First-principles data

1. MgZnInAl3O8 in Cm: DFT (r2SCAN) (remark: doubtful: it includes the strain energy of another functional's geometry) excess enthalpy over a mechanical mixture of Cm Mg2InAl3O8 and Cm Zn2InAl3O8 -0.043 meV/atom
2. Ni2Cu3, (001) thin film, film thickness ~12 Å, {110}-oriented with respect to the parent cubic axes: DFT-LDA (remark: doubtful) density of states N(E) averaged over approximately EF ± 0.2 eV 0.857 states/eV per atom
3. Mg2PtSi (10-10) in P63/mmc, film thickness 11.1 Å: DFT (PBEsol) mean nearest-neighbour distance 2.559 Å, slab thickness d between the centres of the outermost atoms 9.890 Å, minimum nearest-neighbour distance 2.306 Å
4. In2GaPAs2 in Imm2, Ti substituting for In (next to 4 As), 1 in 10: DFT (PBEsol) (remark: doubtful: it includes the strain energy of another functional's geometry) substitution energy 0.2 eV
5. InAs in Imm2, Se-on-As substitution (Se_As), +3% biaxial strain in the (110) plane, 1/16 doping: DFT (PBE) lattice parameter along the a axis 4.303 Å, cell parameter along the b axis 4.496 Å, unit cell dimension c 6.359 Å, ⟨d⟩ from the doped site to its 4 NNs 2.828 Å, volume change per atom 0.466 %
6. CoPtGeSi in P21: MACE-MPA-0 (machine-learned potential) G_VRH 35.56 GPa, E_VRH 98.75 GPa
7. Hf5ZrN6 in P2/m, neutral O interstitial, 24-atom cell, from the pure elements: DFT (PBEsol) energy of formation -0.1 eV
8. lautite (CuAsS): rSCAN (remark: doubtful: it includes the strain energy of another functional's geometry) formation energy per atom -0.3 eV atom⁻¹ [experiment: formation enthalpy -64.11 kJ/mol (298 K, EMF with Cu+ solid electrolyte)]